Zr2GaLu3F20 (C2/c, No. 15) was studied in DFT (r2SCAN), where its calculated band gap equals 6.33 eV.

PdCdBi2O6 (R3, No. 146) was studied in hybrid DFT (HSE06), where its calculated band gap equals 1.69 eV.

Within GW (G0W0 from r²SCAN), Rh2CaO4 (P2/m, No. 10) is found to have a calculated band gap of 2.63 eV.

NbOI2 (C2) was studied in HSE06 with spin-orbit coupling, where its calculated band gap equals 1.49 eV. When NbOI2 (C2) is measured, the optical gap is 1.74 eV (nanostructure, 100 nm, optical absorption).